Calculated properties

## TaPt2Al5 (I4/mmm)
MACE-MPA-0 (machine-learned potential) results
atomic volume: 15.3 Å³/atom

## Zr3Pt4Sb4 (I-42m)
HISS results
atomic volume: 22.7 Å³/atom

## tetragonal In3P2Sb (I4/mmm), under 2 GPa
r²SCAN results
atomic volume: 22.8 Å³/atom

## rhombohedral GeSbTe3 (R3m)
rev-vdW-DF2 results
atomic volume: 30.2 Å³/atom

## tetragonal Pt4Zn3Al (I4/mmm)
optB86b-vdW results
atomic volume: 14.4 Å³/atom

## Ag2V2TiSe6 (P-31m)
MACE-MPA-0 (machine-learned potential) results
atomic volume: 21.2 Å³/atom

## hexagonal Mn6AlGe (P-6m2)
PBEsol results
remark: not the ground state
atomic volume: 11.5 Å³/atom

## orthorhombic MgCd5S6 (C222)
PBEsol results
atomic volume: 24.4 Å³/atom

## orthorhombic Ga5Al3N8 (Amm2)
PET-OMAD-S (machine-learned potential) results
atomic volume: 11.0 Å³/atom

## cubic WRh3 (Pm-3m)
r²SCAN+rVV10 results
atomic volume: 14.0 Å³/atom
experiment: WRh3 (P63/mmc): volume 14.00 Å³/atom (diffraction)

## orthorhombic IrIn2 (Fddd), +3% (001) biaxial strain
r²SCAN results
atomic volume: 20.7 Å³/atom

## α-SrSiO3 (C2/c), +1.2% uniaxial strain along [010]
PBEsol results
atomic volume: 14.9 Å³/atom
experiment: unstrained SrSiO3 (C2/c): volume 14.87 Å³/atom (293 K, diffraction)

## hexagonal Fe3AlGe2 (P6/mmm), FM ordering
r²SCAN results
remark: doubtful
atomic volume: 14.6 Å³/atom

## orthorhombic C2N2S2Se (Pnma)
rVV10 results
atomic volume: 19.1 Å³/atom
experiment: volume 20.37 Å³/atom (diffraction)

## cubic magnesium bromide (Fm-3m)
GAM results
atomic volume: 27.9 Å³/atom

## hexagonal Mn3Sn (P63/mmc)
r²SCAN+rVV10 results
atomic volume: 16.2 Å³/atom
experiment: volume 15.77 Å³/atom (diffraction)

## tetragonal Cu3GeO4 (I-42m)
PBEsol results
atomic volume: 11.5 Å³/atom

## monoclinic Pt5S5O3 (Cm)
r²SCAN results
atomic volume: 17.7 Å³/atom

## rhombohedral Pb4STe3 (R-3m), -3% (0001) biaxial strain
r²SCAN results
atomic volume: 31.7 Å³/atom

## orthorhombic FeCo3Ag (Cmcm)
PBEsol results
atomic volume: 11.9 Å³/atom

## tetragonal magnesium acetylide (P4_2/mnm), +3% (100) biaxial strain
PBEsol results
atomic volume: 12.9 Å³/atom

## orthorhombic Ba2ZnBi2 (Ibam)
PBEsol results
atomic volume: 36.4 Å³/atom
experiment: volume 36.96 Å³/atom (200 K, diffraction)

## V2Mn2FeAl (Cmcm)
PET-OMat-S (machine-learned potential) results
atomic volume: 12.5 Å³/atom

## orthorhombic MgCd3S3Se (Fmm2)
PBEsol results
atomic volume: 19.9 Å³/atom